Computed values

| Compound | Symmetry | Case | Functional | Remark | Calculated lowest direct band-gap energy E_dir [eV] | experimental value |
|---|---|---|---|---|---|---|
| ordered PbZr0.5Ti0.5O3 | No. 225 | - | DFT-PBEsol | - | 2.425 | - |
| ordered Cd0.2Zn0.8S | No. 156 | - | HSE06@PBE | - | 2.479 | Cd0.2Zn0.8S (alloy, F-43m): band gap = 3.25 eV (film, 190 nm, optical absorption) |
| Ba2SrTi3O9 | No. 99 | (001) plane strained biaxially by +2.4%, remaining dimensions unchanged | DFT-PBEsol | - | 2.140 | - |
| ordered InSe0.75S0.25 | No. 156 | - | PBEsol+D3(BJ) | - | 0.424 | - |
| K3Sb2Cl9 | No. 150 | (0001) plane strained biaxially by -3% | HSE06@PBE | - | 3.325 | - |
| ordered Zr0.5Ti0.5S2 | No. 115 | P = 2 GPa | DFT-PBEsol | doubtful: the gap is so narrow that the bands may be crossed or inverted | 0.266 | - |
| ordered Si0.375Ge0.625 | No. 215 | - | rSCAN | - | 0.754 | - |
| alpha-GaAsO4 | P3121 | +1.5% biaxial strain in the (11-20) plane | DFT-PBE | - | 3.081 | - |
| ScGaN2 | R-3m | +1.5% uniaxial strain along [0001] | DFT-PBEsol | - | 2.565 | - |
| SnGeSbGaSe5 | No. 156 | - | rVV10 | doubtful: the gap is so narrow that the bands may be crossed or inverted | 0.434 | - |
| Mg2CdPAs | No. 156 | - | PBE0@PBE | - | 1.693 | - |
| LuIn2GaO6 | R3 | on the lattice of ScIn2GaO6 | DFT-PBEsol | - | 2.458 | - |
| ordered Ga0.25Al0.75P0.75As0.25 | No. 8 | (001) plane strained biaxially by +1% | GLLB-SC | - | 2.724 | - |
| In2GaP3 | No. 44 | +3.38% shear, axes [010] and [100] | GW (G0W0 from PBE) | - | 1.489 | - |
| GaBiO4 | P3121 | - | DFT-PBE | - | 1.054 | - |
| lithium hexafluoroarsenate(V) | No. 148 | (0001) plane strained biaxially by +0.8% | SCAN | - | 6.416 | - |
| lanthanum orthotantalate | No. 166 | - | PBE0@PBE | - | 5.507 | - |
| TlYS2 | R-3m | - | DFT-PBEsol | - | 2.284 | - |
| t-hafnium(IV) oxide | - | (110) plane strained biaxially by -3% | DFT (LDA) | - | 4.265 | unstrained HfO2 (monoclinic, P21/c): smallest direct gap = 5.61 eV (powder, 300 K, diffuse reflectance) |
| LaAlO3 | P63/mmc | - | HSE06@PBE | - | 5.087 | LaAlO3 (perovskite, R-3c): band gap = 5.6 eV |
| GaSc5N6 | P-6m2 | - | DFT-HSE06 | - | 2.606 | - |
| Sr2TiSnO6 | No. 87 | (100) plane strained biaxially by -1.5% | WC | - | 3.212 | - |
| ordered Ba0.5Sr0.5TiO3 | No. 38 | - | DFT-r2SCAN | - | 2.745 | Ba0.5Sr0.5TiO3 (alloy, Pm-3m): smallest direct gap = 3.96 eV (film, optical transmittance) |
| CdCO3 | R-3c | on the lattice of MgCO3 | HSE06@PBE | - | 6.298 | - |
| MgZrTa2O8 | No. 8 | - | HSE06@PBE | - | 5.225 | - |
| ordered W0.25Mo0.75S0.75Se1.25 | No. 156 | - | HSEsol | - | 1.707 | - |
| lithium zirconium nitride | No. 164 | - | GLLB-SC | - | 4.034 | - |
| 2H-carborundum | - | -1.5% [11-20] uniaxial strain, lateral dimensions fixed | GFN1-xTB (tight binding) | - | 4.149 | unstrained SiC (cubic, F-43m): smallest direct gap = 6.0 eV (300 K) |
| InAl2P3 | No. 156 | - | DFT-HSE06 | - | 2.790 | - |
| 2H-WSe2 | P63/mmc | -1% biaxial strain in the (0001) plane | DFT-PBEsol | - | 1.690 | unstrained WSe2 (2H, P63/mmc): smallest direct gap = 1.71 eV (77 K, A exciton transition energy, exciton binding not added) |
| ordered Hf0.25Zr0.25Ti0.5O2 | No. 25 | - | DFT-PBE | - | 2.199 | - |
| strontium gallium tantalate | No. 87 | (001) plane strained biaxially by -1% | mBJ | - | 5.284 | - |